First-principles data

V2Be3Ge in P63/mmc, no spin by r2SCAN => bulk modulus 176 GPa
CmVO4 in I41/amd by r2SCAN => density 7.03 g/cm³, energy above competing phases -224 meV/atom, cohesive energy 6.47 eV/atom
orthorhombic LuScB₈ in Cmmm by r2SCAN => net magnetic moment 0.00 μB per atom
Rb2Ba2Sr2W2O11 in P1 by PBEsol => volume 16.0 Å³ per atom
Cu2PdF6 in P21/c by HSE06 => calculated band gap 3.19 eV
orthorhombic SrSnO₃ in Pnma by PBE => calculated band gap 1.76 eV [experiment: band gap = 4.16 eV]
orthorhombic Be₂CoO₃ in Cmc2₁ by HSE06 => calculated least direct gap 4.90 eV
tetragonal LaPt₂Si₂ in I4/mmm by r2SCAN => density 10.65 g/cm³, energy above competing phases 27 meV/atom, cohesive energy 6.09 eV/atom, states at Fermi level 0.39 per eV per atom
triclinic CsLiP₂O₆ in P1 by r2SCAN => density 3.13 g/cm³, cohesive energy 5.05 eV/atom
CoNiPd2 in I4/mmm by r2SCAN => net magnetic moment 0.88 μB per atom
Na2W2O7 in Fd-3m by r2SCAN => volume 12.4 Å³ per atom [experiment: Na2W2O7 (Cmce): volume = 14.36 Å³/atom (diffraction)]
cubic Ba₂MnPoO₆ in Fm3̄m by r2SCAN+U => lead of parallel spins over the best other order -30 meV per magnetic atom
monoclinic (C₄H₇N)₂(Br₂) in C2/m by r2SCAN+D4 => formation energy -0.07 eV per atom
tetragonal KCuMnS₂ in I4̄m2 by r2SCAN => net magnetic moment 0.00 μB per atom
Fe(OH)2 in P-3m1 by HSE06 => calculated band gap 2.90 eV
triclinic P₅N₅Br₁₀ in P1 by r2SCAN+rVV10 => formation energy -0.40 eV per atom
monoclinic LaNI in C2/m by r2SCAN+rVV10 => density 5.60 g/cm³, energy above competing phases 73 meV/atom, cohesive energy 5.00 eV/atom
tetragonal Fe₂Co₄BeAs in P4/mmm by r2SCAN => calculated band gap 0.00 eV
hexagonal KO in P6̄2m by PBE => density 2.42 g/cm³, energy above competing phases 24 meV/atom, cohesive energy 3.02 eV/atom [experiment: KO (Cmce): density = 2.4 g/cm³]
cubic Cs₂SnBr₆ in Fm3̄m by PBE => net magnetic moment 0.00 μB per atom
LuTaO4 in I41/amd by PBE => density 8.04 g/cm³, energy above competing phases 114 meV/atom, cohesive energy 7.23 eV/atom [experiment: LuTaO4 (phase not stated): density = 9.75 g/cm³]
monoclinic K₂Pt₂In in C2/m by r2SCAN => density 7.18 g/cm³, energy above competing phases 91 meV/atom, cohesive energy 3.37 eV/atom, states at Fermi level 0.33 per eV per atom
hexagonal Mo₂ZnN in P6̄m2 by r2SCAN => volume 12.6 Å³ per atom
hexagonal TlNb₆Te₃S₅ in P6̄ by r2SCAN => volume 20.4 Å³ per atom
triclinic LiMnCl₃ in P1 by r2SCAN => volume 20.5 Å³ per atom
MgIrPdAl in F-43m by PBE => formation energy -0.74 eV per atom
Ir4BiAs3 in Imm2 by r2SCAN => shear modulus 42 GPa, Young's modulus 117 GPa
orthorhombic AgMn₂FeSe₄ in Pmn2₁ by HSE06 => calculated least direct gap 1.55 eV
orthorhombic NaNbO₃ in Pmc2₁ by PBE => net magnetic moment 0.00 μB per atom
rhombohedral Na₃Os₄O₁₂ in R3̄m by r2SCAN => volume 13.7 Å³ per atom
monoclinic Fr₂MgSnTe₄ in C2/c by r2SCAN+rVV10 => density 5.23 g/cm³, energy above competing phases 8 meV/atom
rhombohedral MgZn(CN₂)₂ in R3̄m by HSE06 => calculated least direct gap 4.42 eV, density 3.25 g/cm³, energy above competing phases 42 meV/atom